First-principles data

orthorhombic Mg-Pt compound MgPt5 (#65), ε_[100] = +0.75%, uniaxial by PET-OMAD-S (machine-learned potential) -> E(ε) − E(0) 0.427 meV atom⁻¹, uniaxial stress σ (positive in tension) 1.223 GPa
tetragonal Ni-Rh-Pt-Al compound NiRhPt4Al6 (#139) by DFT-PBEsol -> DOS near E_F (about ±0.4 eV) 0.402 states/eV per atom
orthorhombic Ca2HfOS3 (#71) by LAK -> hole effective mass (harmonic mean over directions) 0.604 m0
tetragonal Zr-Li-Ag compound ZrLiAg (#129) by DFT-PBEsol -> bulk modulus B_0 56 GPa
tetragonal AgAsNa2Se4 (#82) by DFT-PBEsol -> hole effective mass (harmonic mean over directions) 1.548 m0, C11 47.19 GPa, C12 27.31 GPa, C13 19.05 GPa, C33 26.61 GPa
trigonal silver copper chloride AgCuCl6 (#149) by DFT (LDA) -> DOS near E_F (about ±0.2 eV) 0.988 states/eV per atom
hexagonal La-Ir-Ni compound LaIr3Ni2 (#191) by DFT-PBEsol (remark: without LO-TO splitting) -> highest phonon wavenumber at q = 0 (without LO–TO splitting) 286 cm⁻¹
cubic Pd-Al compound PdAl2 (#225) by TM -> average volume per atom 17.0 A^3/atom
hexagonal titanium nitride TiN (#187) by DFT (LDA) -> average volume per atom 9.3 A^3/atom; vs experiment: TiN (Fm-3m): volume 9.49 Å³/atom (diffraction)
rhombohedral strontium niobium oxide SrNbO3 (#167) by DFT-HSE06 (remark: doubtful: it includes the strain energy of another functional's geometry) -> energy difference ΔE with respect to the I4/mcm phase 0.13 meV atom⁻¹
TiAlCo2 (P4/mmm) by MS2 -> DOS near E_F (about ±0.4 eV) 0.330 states/eV per atom, spin polarization P close to the Fermi level 85.90 %, highest spin moment of any atom 0.849 μ_B; vs experiment: TiAlCo2 (Fm-3m): ordered moment 0.35 μB (for Co)
tetragonal BiCuOTe (#129), ε_[100] = -1.5%, uniaxial by rev-vdW-DF2 -> DOS near E_F (about ±0.2 eV) 0.106 states/eV per atom
monoclinic K2Na2S3SeZr (#8) by DFT-PBEsol (remark: doubtful: the cells may differ in a second way, such as a distortion that only some of them made, so their differences needn't come from the stated change) -> direction-averaged optical dielectric constant 3.051
orthorhombic strontium hafnium telluride Sr2HfTe4 (#55) by DFT-PBEsol (remark: doubtful: the gap is so narrow that the bands may be inverted) -> average electron effective mass 0.36 m0
trigonal AlB2N3 (#156), ε_[11-20] = -0.5%, uniaxial by PET-OMAD-S (machine-learned potential) -> average volume per atom 7.4 A^3/atom
orthorhombic ordered Ta0.5Nb0.5Au4 (#65) by r²SCAN+SOC -> average volume per atom 17.4 A^3/atom
tetragonal iridium indium germanide Ir2InGe (#123) by DFT-HSE06 (remark: without LO-TO splitting) -> highest phonon wavenumber at q = 0 (without LO–TO splitting) 249 cm⁻¹
rhombohedral Hf-Mo-Pt compound Hf2Mo3Pt (#166) by rev-vdW-DF2 -> DOS near E_F (about ±0.2 eV) 0.916 states/eV per atom
cubic ordered W0.625Mo0.375 (#229), in the Ta5Mo3 lattice by r²SCAN+rVV10 -> calculated energy band gap 0.00 eV
tetragonal yttrium zirconium phosphide Y2ZrP3 (#139), (001) biaxial strain, ε = +0.5% by r²SCAN+SOC -> DOS near E_F (about ±0.2 eV) 0.256 states/eV per atom, E(ε) − E(0) 0.881 meV atom⁻¹, mean in-plane stress σ_∥ (positive = tensile) 1.328 GPa
orthorhombic SSeZr3 (#63) by r²SCAN+D3(BJ) -> calculated energy band gap 0.00 eV
rhombohedral ordered Hg0.4Cd0.6S (#160) by DFT-PBEsol -> lowest optical-branch frequency at the BZ center (negative for an imaginary mode) 20.91 cm⁻¹
tetragonal Ag2HgSe4Si (#121) by DFT-PBEsol -> formation energy from the elements -0.23 eV atom⁻¹
tetragonal zinc indium sulfide Zn5In2S8 (#119) by DFT-r2SCAN -> calculated smallest valence-to-conduction band gap at the same k-point 2.010 eV; vs experiment: Zn5In2S8 (P3m1): band gap 2.88 eV (powder, diffuse reflectance)